DFT results

[r²SCAN+SOC] Ba3YSb3 (C2/c): calculated largest Eg near the Fermi energy = 0.525 eV, calculated E_LUMO − E_HOMO = 0.525 eV
[HSE] indium(III) arsenide (P4_2/mnm, no. 136), neutral H interstitial (H_i), 32-atom cell: calculated largest Eg near the Fermi energy = 0.422 eV, calculated E_LUMO − E_HOMO = 0.000 eV [observed: undoped InAs (phase not stated): band gap = 0.36 eV (300 K, thermal band gap)]
[HSE] InGa3Al2As6 (P1), Sn substituting for As (site 6 of 6), 1 in 12: calculated largest Eg near the Fermi energy = 0.300 eV, calculated E_LUMO − E_HOMO = 0.000 eV
[HSE] Sr2CrTaO6 (I4/m), Na substituting for Sr, 1 in 8 (remark: not the ground state): calculated largest Eg near the Fermi energy = 3.396 eV, calculated E_LUMO − E_HOMO = 0.000 eV, net μ_spin per cell = 11 μ_B, maximum atom-resolved spin moment = 2.410 μ_B
[DD-r²SCANH] PbFCl-type gadolinium oxychloride, substitutional S on the Cl site (S_Cl), 1 in 8: calculated largest Eg near the Fermi energy = 3.602 eV, calculated E_LUMO − E_HOMO = 2.451 eV, net μ_spin per cell = 57 μ_B, maximum atom-resolved spin moment = 6.950 μ_B
[HSE06+D3(BJ)] Bi3Sb3Se2Te7 (P1, no. 1), neutral Se interstitial (Se_i), 30-atom cell: calculated largest Eg near the Fermi energy = 0.800 eV, calculated E_LUMO − E_HOMO = 0.800 eV
[HSE] alpha-molybdic oxide, substitutional Gd on the Mo site (Gd_Mo), 25% Gd: calculated largest Eg near the Fermi energy = 2.244 eV, calculated E_LUMO − E_HOMO = 2.244 eV, net μ_spin per cell = 6 μ_B, maximum atom-resolved spin moment = 6.849 μ_B [observed: undoped MoO3 (orthorhombic layered, Pnma): band gap = 3.0 eV]
[HISS] TiInTl2Cl6 (R-3, no. 148), substitutional S on the Cl site (S_Cl), 1 in 18 (remark: doubtful): calculated largest Eg near the Fermi energy = 2.756 eV